Simulation summary

HSE06 gives Na2Sr2(O2)3 (I2_13, cubic) a calculated minimum direct band gap of 5.20 eV.
r2SCAN predicts that Pd4As2Se7 (P1, triclinic) has a ρ_calc of 5.28 g/cm3, a decomposition energy (negative if stable) of 45 meV per atom and an atomization energy per atom of 3.35 eV atom⁻¹.
r2SCAN predicts that lithium ruthenium oxide (Li3RuO4) (P4_122, tetragonal) has a largest atom-resolved magnetic moment of 1.45 μB, a magnetization of 0.00 T and a ferromagnetic stabilization energy relative to the lowest competing magnetic order of -13 meV per magnetic atom.
r2SCAN gives gadolinium mercury antimonide (GdHgSb2) (C222_1, orthorhombic) a ρ_calc of 9.10 g/cm3, a decomposition energy (negative if stable) of 56 meV per atom, an atomization energy per atom of 3.01 eV atom⁻¹ and a DOS at E_F of 0.31 per eV per atom.
HSE06 gives Cs2BaCaCl6 (Fm-3m) a net magnetization of 0.0 Bohr magnetons per atom.
r2SCAN gives yttrium rhodium silicide (YRhSi) (I4_1md, tetragonal) an average volume per atom of 20 Å³/atom.
r2SCAN predicts that lithium neodymium telluride (Li4NdTe3) (R-3m, rhombohedral) has a ΔH_f of -1.3 eV atom⁻¹.
PBE predicts that sodium orthothioborate (Cc, monoclinic) has a net magnetization of 0.0 Bohr magnetons per atom.
r²SCAN+U gives Ba3Ni2O4(PO4)2 (P-3m1, trigonal) (remark: the magnetic order is undecided) a largest atom-resolved magnetic moment of 0.54 μB, a magnetization of 0.02 T and a magnitude of the spin polarization at the Fermi level of 58 %.
r²SCAN+rVV10 predicts that VMoSeS3 (P3m1, trigonal) (remark: the magnetic order is undecided) has a largest atom-resolved magnetic moment of 0.91 μB, a magnetization of 0.10 T and a ferromagnetic stabilization energy relative to the lowest competing magnetic order of 0.0 meV per magnetic atom.
r²SCAN+rVV10 predicts that potassium manganese bromide (KMnBr3) (Pnma, orthorhombic) has a largest atom-resolved magnetic moment of 4.44 μB, a magnetization of 0.00 T and a ferromagnetic stabilization energy relative to the lowest competing magnetic order of -3 meV per magnetic atom.
r²SCAN+rVV10 predicts that selenium tetrabromide (I-43m, cubic) has an average volume per atom of 31 Å³/atom. When SeBr4 (P31c) is measured, the volume is 34.18 Å³/atom (diffraction).
r2SCAN predicts that KCuHfTe3 (P21/m) has an average volume per atom of 30 Å³/atom.
PBE predicts that the Cs-Tl-Sn compound Cs3TlSn4 (R3m, rhombohedral) has a net magnetization of 0.0 Bohr magnetons per atom.
HSEsol gives Rb2SiOS2 (C2/m, monoclinic) a calculated band gap E_g of 4.5 eV.
r2SCAN gives the La-Rh-Pt compound LaRh3Pt2 (P6/mmm, hexagonal) a ρ_calc of 12.97 g/cm3, a decomposition energy (negative if stable) of 24 meV per atom, an atomization energy per atom of 5.84 eV atom⁻¹ and a DOS at E_F of 0.74 per eV per atom.
DD-r²SCANH with spin-orbit coupling gives Sr2NF (Fd-3m) an offset of the lowest direct gap above the band gap computed with DD-r²SCANH of 0.00 eV.
PBE gives the V-Mn-Co compound VMnCo2 (Fm-3m, cubic) a ρ_calc of 7.82 g/cm3, a decomposition energy (negative if stable) of 64 meV per atom, an atomization energy per atom of 4.94 eV atom⁻¹ and a DOS at E_F of 0.95 per eV per atom.
r2SCAN gives Li2Mn3CuP3 (P4/nmm) a ΔH_f of -0.6 eV atom⁻¹.
r2SCAN gives the Fe-Co-Cu compound FeCo6Cu (Fm-3m, cubic) a ρ_calc of 8.89 g/cm3, a decomposition energy (negative if stable) of 120 meV per atom, an atomization energy per atom of 4.55 eV atom⁻¹ and a DOS at E_F of 0.77 per eV per atom.
r2SCAN predicts that the Th-Pd-Pb compound ThPdPb (F-43m, cubic) has a ΔH_f of -0.8 eV atom⁻¹.
r2SCAN predicts that the Lu-In compound LuIn (Pm-3m, cubic) has a net magnetization of 0.0 Bohr magnetons per atom.
DD-r²SCANH with spin-orbit coupling gives sodium copper sulfide (NaCu3S2) (C2/m, monoclinic) a calculated band gap E_g of 1.4 eV.
r2SCAN predicts that magnesium iron aluminum sulfide (Mg2FeAl3S8) (R3m, rhombohedral) has a ΔH_f of -1.2 eV atom⁻¹.